DFT results

Formula, Symmetry, System, Theory, Remark, Result, measured
perovskite AlSc3N, -, -, r²SCAN, -, surface energy of the most stable facet and termination 1.30 J m-2; work function of the most stable termination of the lowest-energy surface 3.37 eV, -
V2GdO4, Pnma, -, HSE06, -, calculated Eg 1.62 eV, -
Zr6CoAs2, P-62m, "(21-30) surface, no spin", r²SCAN+rVV10, -, surface formation energy 1.95 J m-2, -
VMnLa2O6, P21/c, "neutral O vacancy, oxygen chemical potential at its upper limit", r²SCAN, -, energy of formation 5.11 eV, -
Pd7Se4 (0 0 1) surface, P21212, -, r²SCAN+rVV10, -, electron work function 5.12 eV, -
Pb3Zr5B (21-30) surface, P63/mcm, -, r²SCAN, -, electron work function 4.26 eV, -
Co5Fe3, P4/mmm, -, r²SCAN, -, surface energy of the most stable facet and termination 2.42 J m-2; work function of the most stable termination of the lowest-energy surface 4.78 eV, -
In2CdRh4Ti, I4/mmm, -, r²SCAN, -, average energy of a set of vacancies 1.20 eV, -
HfGeAs, P4/nmm, -, r²SCAN, -, calculated density 9.78 g cm⁻³; E_compound − E_competing phases 54 meV/atom; E_coh 5.08 eV per atom; N(EF) 0.31 per eV per atom, -
Ni7Mn, Fm-3m, Ni self-interstitial, r²SCAN, -, ΔV on adding one Ni atom 20.2 Å³; change in total magnetization of the cell upon insertion of one Ni atom 2.83 μ_B, -
sodium tetratellurite (0 1 0) surface, P-1, -, r²SCAN, -, semilocal EA 2.79 eV; ionization energy (IE) calculated with a semilocal XC functional 6.30 eV, -
Al2AgAsSe2, I-4m2, -, HSE06, -, calculated Eg 1.89 eV, -
Fe2CoGa, F-43m, -, r²SCAN, -, calculated density 8.51 g cm⁻³; E_compound − E_competing phases 70 meV/atom; E_coh 4.33 eV per atom; N(EF) 0.69 per eV per atom, -
Tb4SiSe3, I4/mmm, -, r²SCAN, 96% if the elements aren't told apart, fraction of the Wulff shape covered by the predominant {hkl} family 64 %, -
Ti2N, P-31m, (10-11) surface, r²SCAN, -, surface formation energy 2.40 J m-2, -
PdGeSb, P21/c, -, r²SCAN+rVV10, -, shear modulus μ 49 GPa; Young modulus 127 GPa, -
HfTe, P4/nmm, -, r²SCAN+rVV10, -, calculated Eg 0.00 eV, -
Sn3Zr5S, P63/mcm, -, r²SCAN, -, volume per atom 21.1 Å³ per atom, -
Ge2AsS2, C2/m, (40-1) surface, r²SCAN+D4, perhaps lowered by a distortion, surface formation energy 0.18 J m-2, -
AlNb, Cmmm, -, r²SCAN, -, calculated Eg 0.00 eV, -
Pt2KSe3, P-3m1, -, "r²SCAN, harmonic", -, "lowest Γ-point optical phonon frequency (r2SCAN, negative if imaginary) 53 cm⁻¹; largest vibrational wavenumber at the Brillouin-zone centre (r2SCAN, LO shift omitted) 226 cm⁻¹; softest cell-doubling zone-boundary phonon in r2SCAN (imaginary frequencies given as negative) 16 cm⁻¹; softest unstable phonon frequency calculated with the r2SCAN functional (negative, or 0 if there is none) 0 cm⁻¹; maximum phonon wavenumber at the r2SCAN level 230 cm⁻¹; r2SCAN phonon frequency averaged over all modes 144 cm⁻¹", -
Zn7Ni5Y, Imm2, -, r²SCAN, -, calculated density 7.99 g cm⁻³; E_compound − E_competing phases 24 meV/atom; E_coh 3.20 eV per atom; N(EF) 0.45 per eV per atom, -
kesterite ZnCu2GeTe4 (1 2 1) surface, -, -, r²SCAN+rVV10, -, surface formation energy 0.56 J m-2, -
Al3ReY2, R-3m, -, r²SCAN+rVV10, -, enthalpy of formation -0.45 eV per atom, -
Be3Co4Ge (1 1 1) surface, P4/mmm, non-spin-polarized, r²SCAN+rVV10, -, electron work function 4.72 eV, -
bixbyite indium oxide, -, -, evGW0 from r²SCAN, -, lowest direct quasiparticle bandgap at the evGW₀ level 3.00 eV, band gap 2.93 eV (bixbyite)
Bi12Rh4Sr, Im-3, -, r²SCAN+rVV10, -, shear modulus μ 36 GPa; Young modulus 95 GPa, -
zinc-blende CdS, F-43m, (110) surface, "HSE06, as a correction to r²SCAN+rVV10", -, ionisation energy (IE) of the most stable crystal face calculated with HSE06 6.63 eV; HSE06 electron affinity 4.44 eV, "CdS (P63mc): electron affinity 4.8 eV (single crystal, photoemission); CdS (phase not stated): ionisation energy 6.7 eV (single crystal, (110) face, 1x1 surface)"
C15 Al2Sc (2 1 1) surface, -, -, r²SCAN+rVV10, -, surface formation energy 1.65 J m-2, -
Nb2TiZnO8, C2/c, -, HSE06, -, calculated Eg 4.59 eV, -
Mn4N3, I4/mmm, -, r²SCAN, -, enthalpy of formation -0.56 eV per atom, -
PdN6O14, P21/c, -, HSE06, -, calculated Eg 2.06 eV, -